First-principles data

Fe2CoNi (P4/mmm), biaxial ε∥ = -2%, (001) plane by PET-OMat-S (machine-learned potential) → volume per atom 11.3 Å^3/atom
PtIr3Sn4 (R3) by DFT (PBEsol) → crystallographic density Dx 14.50 g cm⁻³, mean nearest-neighbour distance 2.707 angstrom, lattice constant a 7.026 angstrom, c 10.02 angstrom, mean distance between the platinum site and the 7 closest atoms 2.738 angstrom
Sr2HfSiO6 (Fm-3m) by r2SCAN+D3(BJ)-ATM → formation energy from the elements -3.44 eV per atom
LiBaB3S6 (Cc), +1% biaxial strain in the (001) plane by DFT (PBE) → volume per atom 23.4 Å^3/atom [measured: unstrained LiBaB3S6 (Cc): volume = 22.00 Å³/atom (diffraction)]
CsCl-type CsH (Pm-3m), +2.25% shear strain between [110] and [001] by revPBE (remark: doubtful) → conduction-band effective mass 0.40 m₀
TiNiGe2 (Pmn21), biaxial ε∥ = -1.5%, (001) plane by SCAN → density of states within about 0.2 eV of the Fermi energy 0.448 states/eV per atom
CaMg2Sb2 (P-3m1) by DFT (PBEsol) → frequency of the lowest Γ-point optical mode (negative values denote imaginary frequencies) 77.53 cm-1
wurtzite ZnS (P63mc), +1% biaxial strain in the (0001) plane by DFT (PBE) (remark: without LO-TO splitting) → highest-frequency Γ mode without LO–TO splitting 319 cm-1 [measured: unstrained ZnS (F-43m): highest zone-centre phonon = 276.9 cm⁻¹ (inelastic neutron scattering at room temperature)]